Calculated properties

Within EAM (force field), WAl5 (P6322, hexagonal) is found to have a volume per atom of 16.9 Å³/atom. A (10-10)-oriented surface of delta′-niobium(III) nitride (P63/mmc, hexagonal) (5.2 Å film) was studied in DFT (PBE), where its surface energy per unit area equals 2.11 J/m2. NiAg (P-6m2, hexagonal) was studied in DFT (PBE), where its volume per atom equals 14.4 Å³/atom. face-centered cubic palladium was studied in rSCAN, where its D(E) averaged from about 0.2 eV below to about 0.2 eV above EF equals 1.992 states/eV per atom and its Fermi velocity averaged over the Fermi surface equals 3.009 10⁵ m/s. Within DFT (PBE), a (100)-oriented surface of TiAg (P4/nmm, tetragonal) (7.1 Å film) (remark: doubtful: it includes the strain energy of another functional's geometry) is found to have a surface energy per unit area of 1.54 J/m2. A (010)-oriented surface of γ-tellurium(IV) oxide (P212121, orthorhombic) (7.7 Å film) was studied in HSE03, where its calculated smallest direct gap equals 4.068 eV. Experiment gives bulk TeO2 (alpha-TeO2 (paratellurite), P41212) a smallest direct gap of 3.79 eV (powder, diffuse reflectance spectroscopy). Within DFT (PBE), a (11-20)-oriented surface of delta-tungsten mononitride (P-6m2, hexagonal) (5.7 Å film) is found to have a work function Φ of 4.42 eV. In the lab, WN (phase not stated) shows a work function of 5 eV (capacitor top electrode material). Na2LiSc3N3Cl3 (Cm, monoclinic) was studied in DFT (PBEsol), where its polycrystalline shear modulus in the Voigt-Reuss-Hill approximation equals 40.46 GPa, its VRH Young's modulus equals 100.5 GPa, its maximum phonon frequency at Γ (simulation cell) equals 571.6 cm-1, its ΔE_mix vs. R3m NaScNCl and R3m LiScNCl equals 1.065 meV per atom, its ν_VRH equals 0.242 and its longitudinal wave velocity of the polycrystalline aggregate equals 6.264 km s⁻¹. A (11-20)-oriented surface of WZ aluminium arsenide (4.0 Å film) was studied in WC, where its VBM depth below vacuum equals 5.64 eV. Measurements on AlAs (F-43m) find an ionisation energy of 6 eV. ordered CdAl1.5Ga0.5S4 (C2, monoclinic) was studied in r2SCAN meta-GGA, where its density ρ equals 3.301 g/cm^3, its average nearest-neighbor distance ⟨dNN⟩ equals 2.299 angstrom, its unit-cell parameter a equals 7.917 angstrom, its lattice parameter b equals 10.15 angstrom, its lattice parameter c equals 7.916 angstrom and its angle between the a and c axes of the conventional cell equals 90.00 degrees. Ni3Fe (I4/mmm) was studied in DFT (PBEsol), where its D(E) averaged from about 0.2 eV below to about 0.2 eV above EF equals 0.989 states/eV per atom, its Fermi velocity averaged over the Fermi surface equals 2.420 10⁵ m/s, its spin polarization ratio near the Fermi energy equals -67.18 % and its largest single-site spin moment (m_max) equals 2.741 Bohr magnetons. When Ni3Fe (Cu3Au type, Pm-3m) is measured, the ordered moment is 2.99 μB (for Fe, ordered state). magnesium metasilicate (C2/m, monoclinic) was studied in DFT (PBEsol), where its lowest q = 0 optical phonon frequency ν_opt (minus sign if imaginary) equals 150.6 cm-1, its average electronic part of the relative permittivity equals 2.972 and its orientationally averaged refractive index in the long-wavelength limit equals 1.724. Measurements on MgSiO3 (Pbca) find an electronic permittivity of 2.66 (along c, 60 K, polarised infrared reflectance). Measurements on MgSiO3 (phase not stated) find a refractive index of 1.65 (at 589 nm).